Calculated properties

We ran revTPSS on PbGeSb2TeSe4 [Cm, #8] (remark: doubtful: it includes the strain energy of another functional's geometry) and found that its ΔHf is -0.3 eV/atom.

When TiSiC2 [P3m1] is calculated with LDA, the ΔHf is -0.1 eV/atom.

When RbPbBr2I [P4/mmm, #123] is calculated with PBE+SOC, the ΔHf is -1.2 eV/atom.

Experiment gives Ca2ZnN2 (I4/mmm) a formation enthalpy of -379 kJ/mol, or -0.785 eV/atom (298 K, calorimetry). We ran PBEsol+D3(BJ) on Ca2ZnN2 [I4/mmm, #139] and found that its ΔHf is -1.1 eV/atom.

When Fe3CoPtNi [P4mm, #99] is calculated with r2SCAN (remark: doubtful: it includes the strain energy of another functional's geometry), the ΔHf is -0.1 eV/atom.

When Ag3In4 [I4/mmm, #139] is calculated with PBEsol (remark: doubtful: it includes the strain energy of another functional's geometry), the ΔHf is 0.0 eV/atom.

We ran revPBE on W3MoGeSi7 [Imm2] (remark: doubtful: it includes the strain energy of another functional's geometry) and found that its ΔHf is -0.3 eV/atom.

When ordered PdGe0.5Si0.5 [P21/m, #11] is calculated with PBE, the ΔHf is -0.5 eV/atom.

We ran PBE on NaMgAlO3 [C2/c] (remark: doubtful: it includes the strain energy of another functional's geometry) and found that its ΔHf is -2.3 eV/atom.

We ran PBE on ordered AlAs0.5Sb0.5 [P-4m2, #115] and found that its ΔHf is -0.3 eV/atom.

We ran PBE on CoNiCu [P3m1, #156] and found that its ΔHf is 0.1 eV/atom.

When HfN (Fm-3m) is measured, the formation enthalpy is -88.24 kcal/mol (cubic). When rock-salt HfN is calculated with PBE, the ΔHf is -1.7 eV/atom.

When Co3Pt3PdZn [P4mm, #99] is calculated with LDA (remark: doubtful: it includes the strain energy of another functional's geometry), the ΔHf is -0.1 eV/atom.

We ran PBE on MoReS2Se2 [P-6m2] (remark: doubtful: it includes the strain energy of another functional's geometry) and found that its ΔHf is -0.5 eV/atom.

When GaNbC2 [R3m, #160] is calculated with PBE, the ΔHf is 0.3 eV/atom.

When Ir2Cu [I4/mmm, #139] is calculated with RPBE (remark: doubtful: it includes the strain energy of another functional's geometry), the ΔHf is 0.1 eV/atom.

When K2Sr8Si3S5 [Fmm2] is calculated with SevenNet-l3i5 (machine-learned potential), the ΔHf is -1.0 eV/atom.

When HgIn2Te4 [Ama2, #40] is calculated with PET-OMat-S (machine-learned potential), the ΔHf is -0.3 eV/atom.

We ran r²SCAN+D3(BJ) on cubic CsPbCl3 [Pm-3m, #221] and found that its ΔHf is -1.8 eV/atom.

We ran PET-OMat-S (machine-learned potential) on AuCu2Sn [Pmmn, #59] and found that its ΔHf is 0.0 eV/atom.

We ran PBEsol+D3(BJ) on InAlPSb [P-4m2, #115] and found that its ΔHf is -0.1 eV/atom.

When IrNiSi4 [R-3m, #166] is calculated with r2SCAN (remark: doubtful: it includes the strain energy of another functional's geometry), the ΔHf is -0.4 eV/atom.

We ran MACE-MPA-0 (machine-learned potential) on ordered HgSe0.25Te0.75 [P-4m2, #115] and found that its ΔHf is -0.2 eV/atom.

When Mg2AuIn [Pmm2, #25] is calculated with PET-OMat-S (machine-learned potential), the ΔHf is -0.3 eV/atom.